Calculated properties

Calculations on Al3P2Sb (P3m1) with DFT (r2SCAN) yield a G_VRH of 43.52 GPa, a VRH-averaged elastic modulus E of 109.4 GPa, a second-order elastic constant C11 of 139.6 GPa, a second-order elastic constant C12 of 44.42 GPa and a second-order elastic constant C13 of 37.95 GPa. With SevenNet-0+D3(BJ) (machine-learned potential), we obtain for rhombohedral Al6ScInN8 (R-3m) a second-order elastic constant C44 of 140.6 GPa, a νH of 0.243, an isotropic aggregate VP of 9.044 km s⁻¹, a vt (polycrystal) of 5.267 km s⁻¹ and a Debye temperature from elastic constants of 833.4 K. With DFT-PBE, we obtain for orthorhombic Ta2W2C3N (Fmm2) a mean density of states in a window of roughly ±0.2 eV centred on EF of 0.385 states/eV per atom. With DFT (LDA), we obtain for monoclinic Hf3ZrN2 (Cc) (remark: doubtful: it includes the strain energy of another functional's geometry) a formation energy per atom of -1.5 eV atom⁻¹. With HSE06@PBE, we obtain for a two-dimensional (2D) nanosheet of HfZrS4 (uniaxial strain of +3.6% parallel to the shortest primitive vector, no Poisson relaxation) a valence band maximum below the vacuum level of 7.0 eV. With SevenNet-0 (machine-learned potential), we obtain for tetragonal FePt3 (P4/mmm) ([001] axis strained uniaxially by -1.6%) a strain energy Es of 1.096 meV per atom and a uniaxial stress (+ tensile, − compressive) of -1.459 GPa. Calculations on tetragonal NaSb (P4/mmm) with MACE-MPA-0 (machine-learned potential) yield a second-order elastic constant C44 of 11.70 GPa, a νH of 0.300, an isotropic aggregate VP of 3.534 km s⁻¹, a vt (polycrystal) of 1.889 km s⁻¹ and a Debye temperature from elastic constants of 210.8 K. With r²SCAN+D3(BJ), we obtain for BrF3 (Cmc21) (+2% uniaxial strain along [001]) (remark: doubtful) a volume of 15 Å³ per atom. As measured, unstrained BrF3 (Cmc21) has a volume of 16.07 Å³/atom (diffraction). Calculations on SnSiO4 (Cmmm) (+1% biaxial strain in the (010) plane) with HSE06@PBE yield a computed direct gap Eg,dir of 3.767 eV. Calculations on CsMnSnF7 (Cmcm) with DFT (r2SCAN) yield a maximum local spin moment of 4.640 μ_B. Calculations on cubic dinickel silicide (Fm-3m) with DFT-PBEsol yield a lowest optical phonon frequency at Γ (imaginary shown as negative) of 248.5 cm⁻¹. Calculations on monoclinic Pb3Se2Te (C2/m) ((001) in-plane biaxial strain of +1%) with GFN1-xTB (tight binding) yield a volume of 27 Å³ per atom. Calculations on orthorhombic SiGeO4 (Cmmm) ((001) in-plane biaxial strain of -2.25%) with PET-MAD-S 1.6+D3(BJ) (machine-learned potential) yield a volume of 8 Å³ per atom. With DFT-PBE, we obtain for a two-dimensional (2D) nanosheet of SnSb2Te4 (both in-plane lattice constants changed by +1.2%) a valence band maximum below the vacuum level of 5.0 eV. Calculations on hexagonal RuSi2 (P6/mmm) with DFT-PBE yield a mass density of 6.455 g/cc, a nearest-neighbor distance averaged over all atoms of 2.502 Å, a cell length a of 4.132 Å, a unit-cell parameter c of 2.736 Å and a minimum distance from Ru to any other atom of 2.736 Å. Calculations on rhombohedral Sc4InN5 (R-3m) (+1.5% strain along [11-20], no Poisson relaxation) with DFT (r2SCAN) yield an orientationally averaged effective hole mass (harmonic average) of 0.414 m_e, a strain energy Es of 2.934 meV per atom and a uniaxial stress (+ tensile, − compressive) of 5.881 GPa. Calculations on monoclinic ZrVS2Se2 (Pm) (+2% strain along [001], no Poisson relaxation) with PBE+D3(BJ) yield a nearest-neighbor distance averaged over all atoms of 2.464 Å, a minimum distance from Se to its nearest neighbors of 2.537 Å and a distance from Se to its farthest first-shell neighbor of 2.691 Å. With PET-OMat-S (machine-learned potential), we obtain for orthorhombic Ti3HfCN3 (Amm2) ((100) in-plane biaxial strain of +1.5%) a strain energy Es of 7.147 meV per atom and an average in-plane stress (tensile positive) of 7.299 GPa. Calculations on VB2O4F (P32) with DFT (r2SCAN) yield a maximum local spin moment of 1.920 μ_B. With DFT-PBE, we obtain for hexagonal-diamond germanium ([11-20] axis strained uniaxially by -2.25%) a volume of 24 Å³ per atom. When unstrained Ge (Fd-3m) is measured, the volume is 22.64 Å³/atom (298 K, diffraction). Calculations on monoclinic Sn4Ge3Si5 (Cm) with SevenNet-l3i5 (machine-learned potential) yield a G_VRH of 21.23 GPa, a VRH-averaged elastic modulus E of 56.40 GPa, a νH of 0.328, a Vickers hardness predicted by an empirical model of 3.206 GPa, an isotropic aggregate VP of 4.438 km s⁻¹ and a vt (polycrystal) of 2.245 km s⁻¹. With MACE-MPA-0 (machine-learned potential), we obtain for rhombohedral MgCd4O5 (R3m) a formation energy per atom of -1.4 eV atom⁻¹. Calculations on Ba2ZrRuO6 (Fm-3m) (-3% biaxial strain in the (001) plane) with SevenNet-0 (machine-learned potential) yield a strain energy Es of 24.81 meV per atom and an average in-plane stress (tensile positive) of -9.906 GPa. Calculations on SrBiFeMnO6 (R3) (-3% uniaxial strain along [0001]) with PET-OMat-S (machine-learned potential) yield a strain energy Es of 6.893 meV per atom and a uniaxial stress (+ tensile, − compressive) of -6.135 GPa.